Computed values

According to r2SCAN+D3(BJ), tetragonal Cs$_{2}$GeCl$_{5}$I in I4mm has a formation energy per atom of -1.62 eV atom⁻¹. According to revTPSS, tetragonal GaAlN$_{2}$ in P4/nmm (-0.8% biaxial strain parallel to (001)) has a total energy per atom referenced to zero strain of 1.881 meV/atom and a direction-averaged in-plane stress σ$_{ip}$ (positive for tension) of -3.571 GPa. According to MACE-MPA-0+D3(BJ) (machine-learned potential), orthorhombic K$_{2}$Na$_{2}$TiTe$_{4}$ in C222 (+2% biaxial strain parallel to (100)) has a total energy per atom referenced to zero strain of 1.997 meV/atom and a direction-averaged in-plane stress σ$_{ip}$ (positive for tension) of 0.406 GPa. According to HSE, rhombohedral Mg$_{3}$Pt$_{3}$Ge in R$\bar{3}$m has a computed electronic band gap of 0.00 eV. At the BEEF-vdW level, rhombohedral Ti$_{3}$Cr$_{2}$ in R$\bar{3}$m shows a computed electronic band gap of 0.00 eV. At the OFR2 level, orthorhombic La$_{2}$OsPd in Amm2 shows a computed electronic band gap of 0.00 eV. At the r2SCAN+D3(BJ)-ATM level, antifluorite Mg$_{2}$Ge in Fm$\bar{3}$m shows a computed electronic band gap of 0.43 eV. When it is measured, the band gap is 0.57 eV (optical indirect gap). According to GGA-PBEsol, cubic Mn$_{2}$FeSi in F$\bar{4}$3m (same cell size and shape as Mn$_{2}$FeGe) (remark: doubtful) has a lowest zone-center optical phonon frequency (negative if imaginary) of 244.4 cm-1. At the rev-vdW-DF2 level, monoclinic Po$_{3}$TeCl$_{4}$ in Cm (remark: doubtful: it includes the strain energy of another functional's geometry) shows a ΔH$_{mix}$ relative to PoCl (C2/m) and TeCl (C2/m) of -2.009 meV/atom. According to PET-OMat-S (machine-learned potential), tetragonal Na$_{2}$N$_{3}$Br in P4/mbm has a formation energy per atom of -0.61 eV atom⁻¹. According to WC, B2 LaCd has a D(E) averaged from about 0.2 eV below to about 0.2 eV above E$_{F}$ of 1.211 states/eV per atom and a ⟨v$_{F}$⟩ of 3.496 10⁵ m/s. According to r²SCAN, trigonal Ti$_{3}$TaGa$_{2}$N$_{2}$ in P3m1 (remark: without LO-TO splitting) has a highest phonon wavenumber at q = 0 (without LO–TO splitting) of 595 cm-1. According to DFT-LDA, tetragonal MgNi$_{2}$Al in P4/mmm (under uniaxial strain of +2.25% in the [110] direction) has a mean atomic volume of 12.4 Å^3/atom. At the HSE level, Sc2Co3Ga in R-3m (remark: without LO-TO splitting) shows a highest phonon wavenumber at q = 0 (without LO–TO splitting) of 365 cm-1. According to GGA-PBEsol, trigonal La$_{3}$As$_{2}$S in P$\bar{3}$m1 (remark: without LO-TO splitting) has a highest phonon wavenumber at q = 0 (without LO–TO splitting) of 230 cm-1. At the WC level, cubic Tl$_{4}$SbBi$_{3}$ in P$\bar{4}$3m shows a D(E) averaged from about 0.2 eV below to about 0.2 eV above E$_{F}$ of 0.201 states/eV per atom.